compound, space group, case, method, remark, atomic volume [Å3/atom], measured
AlB₃N₄, "P6̄m2, no. 187", -, PET-OMat-S+D3(BJ) (machine-learned potential), -, 11, -
Ga₅InSe₄S₂, "Cm, no. 8", +2.4% biaxial strain in the (100) plane, MACE-MPA-0+D3(BJ) (machine-learned potential), -, 25, -
Y3Sc4InN8, Pm, at 1.5 GPa, MACE-MPA-0 (machine-learned potential), -, 13, -
ordered Ba₀.₅Sr₀.₅MnO₃, "P6̄m2, no. 187", +2.4% uniaxial strain along [1-100], DFT (PBE), not the ground state, 14, -
VTaO₅, "P2₁/m, no. 11", at 10 GPa, DFT (PBEsol), -, 12, VTaO5 (Pnma) at ambient pressure: volume = 16.19 Å³/atom (diffraction)
FeRuTi₂O₆, "R3, no. 146", at 3 GPa, DFT (PBEsol), -, 9, -
Ba3RhMn2O9, R3m, -, PET-OMat-S (machine-learned potential), -, 14, -
Co₄ScSi, "P6̄m2, no. 187", -1.2% biaxial strain in the (0001) plane, PET-OMat-S (machine-learned potential), -, 13, -
ordered W₀.₅Mo₀.₅SSe, "P6̄m2, no. 187", at 6 GPa, GFN1-xTB (tight binding), -, 17, -
NbVC₂, "P6̄m2, no. 187", -, DFT (PBEsol), -, 10, -
HgS, "P6₃mc, no. 186", -, DFT (PBEsol), -, 26, HgS (F-43m): volume = 25.05 Å³/atom (diffraction)
IrSi₂, "Fm3̄m, no. 225", -, optB88-vdW, -, 16, -
ordered Sn₀.₂₅Ge₀.₃₇₅Si₀.₃₇₅, "P3m1, no. 156", -, RPBE, -, 26, -
LuS, "F4̄3m, no. 216", -, RPBE, -, 27, LuS (Fm-3m): volume = 18.82 Å³/atom (diffraction)
Ga₅InAs₃P₃, "P3m1, no. 156", -, WC, -, 23, -
Co₂BaCN, "Fmmm, no. 69", +1.5% biaxial strain in the (001) plane, DFT (PBE), -, 18, -
InNaO₂, "R3̄m, no. 166", -, MACE-MPA-0+D3(BJ) (machine-learned potential), -, 15, -
wurtzite InN, P63mc, -, AM05, -, 16, volume = 15.39 Å³/atom (diffraction)
ordered NbW₀.₅Mo₀.₅S₄, "P6̄m2, no. 187", -, rev-vdW-DF2, -, 19, -
Au₅Rb, "P6/mmm, no. 191", -, MACE-MPA-0 (machine-learned potential), -, 23, volume = 21.30 Å³/atom (diffraction)
SnV₂PbO₆, "Fm3̄m, no. 225", -, PET-OMat-S (machine-learned potential), -, 12, -
Cd5ZnS3Se3, P3m1, -0.5% biaxial strain in the (0001) plane, DFT (LDA), -, 24, -
NiPd, "P6̄m2, no. 187", +0.75% biaxial strain in the (10-10) plane, MEAM (force field), -, 13, -
Nb₂O₅, "I4/mmm, no. 139", at 1.5 GPa, SevenNet-l3i5 (machine-learned potential), -, 19, Nb2O5 (C2/c) at ambient pressure: volume = 11.91 Å³/atom (diffraction)